| Crystal | Space group | Case | Method | Remark | Result | experimental value |
|---|---|---|---|---|---|---|
| cubic perovskite barium ruthenate | Pm-3m | at 4 gigapascals | DFT-HSE06 | doubtful | net spin moment 0.40 μB/atom | BaRuO3 (3C cubic perovskite, Pm-3m) at ambient pressure: saturation moment per atom 0.16 μB |
| TaPbS2 | P63/mmc | - | HSEsol | - | calculated band gap 0.00 eV | band gap 0 eV (a metal, no gap) |
| Ti2Ta2Al5Ni | P4mm | - | DFT-PBEsol | - | formation energy per atom -0.40 eV per atom | - |
| GeSi2 | I-4m2 | +1% equibiaxial strain in (001) | DFT-HSE06 | - | calculated lowest direct bandgap 1.012 eV | - |
| BaSrTi2O6 (BST50) | Pm | +2.4% equibiaxial strain in (001) | rigid-ion Morse (force field) | doubtful | strain energy per atom 9.665 meV per atom; average in-plane stress (σ_xx + σ_yy)/2 (tensile > 0) 4.984 GPa | - |
| delta′-niobium nitride | - | - | DFT-PBEsol | - | volumetric mass density 8.516 g/cc; mean nearest-neighbor separation 2.193 angstrom; unit-cell parameter a 2.957 angstrom; lattice parameter c 5.506 angstrom; avg. NN distance at the Nb site (6 neighbors) 2.193 angstrom | a = 2.968, c = 5.535 Å (δ', anti-NiAs type, nominal formula, NbNx); NbN (fcc, Fm-3m): density 8.4 g/cm³ (298 K) |
| tetragonal Ruddlesden-Popper Sr3Hf2O7 | - | uniaxially strained by +2.4% along [110] | DFT-PBE | - | V/N 15.1 A^3/atom | - |
| 3R-WSe2 | R3m | - | rev-vdW-DF2 | - | volumetric mass density 9.158 g/cc; mean nearest-neighbor separation 2.546 angstrom; unit-cell parameter a 3.306 angstrom; lattice parameter c 19.64 angstrom; avg. NN distance at the Se site (3 neighbors) 2.546 angstrom | WSe2 (hexagonal, P63/mmc): density 9 g/cm³ |
| AlBiO3 | R-3 | -1.2% equibiaxial strain in (0001) | PBE+D3(BJ) | - | lowest zone-center optical phonon frequency (negative if imaginary) 107.0 1/cm | - |
| ordered Ti0.5Zr0.5Ge | Amm2 | at the lattice parameters of TiTaGe2 | DFT-PBEsol | - | mean nearest-neighbor separation 2.670 angstrom; avg. NN distance at the Zr site (12 neighbors) 2.886 angstrom | - |
| Fe (iron) | Fm-3m | - | DFT-PBEsol | - | electronic density of states near the Fermi level (within about 0.2 eV) 1.636 states/eV per atom; Fermi-surface average of v_F 3.779 10⁵ m/s; spin polarization near the Fermi level -8.25 %; Hill-averaged shear modulus G_H 188.6 GPa; Young's modulus (Voigt–Reuss–Hill average) 467.8 GPa; stiffness matrix element C11 454.3 GPa | Fe (Im-3m): Young's modulus 197 GPa (298 K); Fe (bcc, Im-3m): shear modulus 81.6 GPa |
| Co3NiPt4 | Im-3m | - | PET-OMat-S (machine-learned potential) | - | stiffness matrix element C11 102.5 GPa; stiffness matrix element C12 232.1 GPa; stiffness matrix element C44 127.1 GPa | - |